Calculated properties

At the SCAN level, the Ti-Mo-Al compound TiMoAl<sub>6</sub> (No. 123) shows a density of states within about 0.4 eV of the Fermi energy of 0.286 states/eV per atom.

According to r2SCAN+rVV10, the neutral O self-interstitial in rubidium iridium oxide Rb<sub>4</sub>IrO<sub>4</sub> (No. 12) (36-atom cell) has a calculated largest energy gap near the Fermi level of 0.447 eV and a calculated HOMO-LUMO gap of 0.353 eV.

At the PET-MAD-S 1.6 (machine-learned potential) level, a neutral missing Cu atom (site 1 of 2) in titanium copper sulfide TiCu<sub>3</sub>S<sub>4</sub> (No. 121) (32-atom cell, from the pure elements) shows an E<sub>form</sub> of 1.67 eV.

At the N12 level, Y<sub>4</sub>AsTe<sub>3</sub> (100) (No. 139) (12.0 Å film) shows a density of states within about 0.2 eV of the Fermi energy of 0.542 states/eV per atom.

At the HSE06 hybrid DFT level, a neutral missing N atom (site 3 of 5) in ordered In<sub>0.5</sub>Ga<sub>0.5</sub>N (No. 38) (32-atom cell) shows a calculated largest energy gap near the Fermi level of 2.221 eV and a calculated HOMO-LUMO gap of 0.000 eV. Experiment gives In0.5Ga0.5N (alloy, wurtzite, P63mc) a band gap of 1.75 eV (film, 295 K, optical absorption).

According to HSE06 hybrid DFT, elpasolite cesium sodium iron chloride (110) (14.5 Å film) has a mean NN distance of 2.664 Å, a geometric slab thickness excluding atomic radii of 14.32 Å and a shortest interatomic distance of 2.271 Å.

At the GAM level, an I-on-Se substitution (next to 3 Sn) in TaSn<sub>3</sub>S<sub>4</sub>Se<sub>4</sub> (No. 10) (1 in 8) (remark: doubtful: it includes the strain energy of another functional's geometry) shows a substitutional energy of 0.06 eV.

At the HSE06 hybrid DFT level, a neutral Cu antisite on the Ta site in potassium copper tantalum selenide KCu<sub>2</sub>TaSe<sub>4</sub> (No. 6) (32-atom cell) shows a calculated largest energy gap near the Fermi level of 1.884 eV and a calculated HOMO-LUMO gap of 0.460 eV.

According to HSE12s, a free-standing 2D crystal of lutetium oxybromide has a CBM depth below vacuum of 2.90 eV.

According to r2SCAN meta-GGA, the (010) surface plane of Ag-Cu-In compound Ag<sub>2</sub>Cu<sub>3</sub>In (No. 8) (6.1 Å film) has a surface formation energy of 1.02 J m⁻².

At the r2SCAN+D3(BJ)-ATM+SOC level, the (100) surface of LaIrRhAs2 (P4/nmm) (8.6 Å film) shows a vacuum work function of 4.00 eV.

At the r2SCAN meta-GGA level, the (001) surface plane of lanthanum zinc oxide La<sub>4</sub>Zn<sub>2</sub>O (No. 139) (21.8 Å film) shows a calculated energy band gap of 0.00 eV.

According to DFT-LDA, a Bi-on-Te substitution (site 2 of 2) in TaTe<sub>2</sub>H (No. 160) (1 in 32) (remark: doubtful: it includes the strain energy of another functional's geometry) has a substitutional energy of 1.67 eV.

According to r2SCAN0, the lanthanum gold sulfide LaAuS<sub>2</sub> (No. 57) has a calculated largest energy gap near the Fermi level of 2.937 eV and a calculated HOMO-LUMO gap of 2.937 eV.

According to DFT (PBEsol), YPdBC (No. 129) has a density of states within about 0.4 eV of the Fermi energy of 0.210 states/eV per atom.

According to HSE06 hybrid DFT, a neutral In antisite on the Al site (next to 4 As) in In<sub>4</sub>Al<sub>4</sub>P<sub>3</sub>As<sub>5</sub> (No. 8) (32-atom cell, from the pure elements) has an E<sub>form</sub> of 0.74 eV.

At the SOGGA level, the (001) surface plane of nickel bismuth oxide NiBi<sub>2</sub>O<sub>6</sub> (No. 136) (14.7 Å film) shows a density of states within about 0.2 eV of the Fermi energy of 0.430 states/eV per atom, a spin polarization near E<sub>F</sub> of -13.91 % and a maximum local spin moment of 0.711 μ_B.

According to HSE06+D3, a free-standing 2D crystal of Hf<sub>5</sub>S<sub>5</sub>Se<sub>3</sub>Te<sub>2</sub> (No. 8) (1 layer) has a CBM depth below vacuum of 4.65 eV.

At the r2SCAN+D3(BJ)-ATM level, RbAu<sub>2</sub>PSe<sub>4</sub> (001) (No. 23) (13.1 Å film) shows a CBM depth below vacuum of 3.64 eV.

At the r2SCAN meta-GGA level, Mg<sub>4</sub>Zn<sub>4</sub>S<sub>3</sub>O<sub>2</sub>SeTe<sub>2</sub> (No. 25) shows an E<sub>form</sub> of -1.21 eV atom⁻¹.

According to BEEF-vdW, the Nb-V-Mo-Mn compound Nb<sub>5</sub>VMoMn (No. 38) has a density of states within about 0.4 eV of the Fermi energy of 1.014 states/eV per atom.

At the DFT-LDA level, Sc substituting for Hf (6-fold site) in Hf2Rh (Fd-3m) (1 in 16) (remark: doubtful: it includes the strain energy of another functional's geometry) shows a substitutional energy of -0.07 eV.

According to r2SCAN+rVV10, a neutral missing Ge atom in CoGeTe (No. 61) (24-atom cell) has a net spin magnetic moment per cell of 2 μ_B and a maximum local spin moment of 1.071 μ_B.

At the HSE06 hybrid DFT level, a neutral missing Ru atom (next to 4 Nb and 8 Ru) in Ta-Nb-Ru-Co compound TaNbRu<sub>5</sub>Co (No. 123) (32-atom cell, from the pure elements) (remark: doubtful: it includes the strain energy of another functional's geometry) shows an E<sub>form</sub> of 2.57 eV.

At the r2SCAN+SOC level, Ga<sub>3</sub>NPSb (11-20) (No. 156) (5.6 Å film) shows a surface formation energy of 0.36 J m⁻².

According to r2SCAN meta-GGA, LiAgAl<sub>2</sub>Sn<sub>2</sub>Se<sub>8</sub> (No. 44) has a V/N of 23.6 Å3/atom.

According to r2SCAN+D3(BJ), P substituting for Se (site 4 of 4) in In3Ga5Te4Se4 (Pm) (1 in 8) has a substitutional energy of 1.54 eV.

According to HISS, the Mg-Ce compound MgCe (No. 221) has a density of states within about 0.2 eV of the Fermi energy of 2.082 states/eV per atom.

According to PET-MAD-S 1.6+D3(BJ) (machine-learned potential), Cd2SeTe (Cm) has a V/N of 31.4 Å3/atom.

At the DFT (PBEsol) level, a P-on-Se substitution (site 2 of 2) in a sheet of Mo<sub>2</sub>SSe<sub>2</sub>Te (1 in 12) shows a substitutional energy of 1.47 eV.

At the r2SCAN+SOC level, Pb substituting for In (site 1 of 2) in BaIn2O4 (P21/m) (1 in 8) shows a calculated largest energy gap near the Fermi level of 1.548 eV and a calculated HOMO-LUMO gap of 0.000 eV. When undoped BaIn2O4 (monoclinic, P21/c) is measured, the band gap is 2.8 eV (powder, diffuse reflectance).

At the PBEsol+DMFT level, a Pt-on-Ni substitution (next to 10 Ni and 2 Rh) in Rh-Ni compound RhNi<sub>7</sub> (No. 225) (1 in 28) shows a largest long-lived d-shell local moment in the paramagnetic state of 0.428 μ_B and a largest instantaneous d-electron local moment of 1.220 μ_B.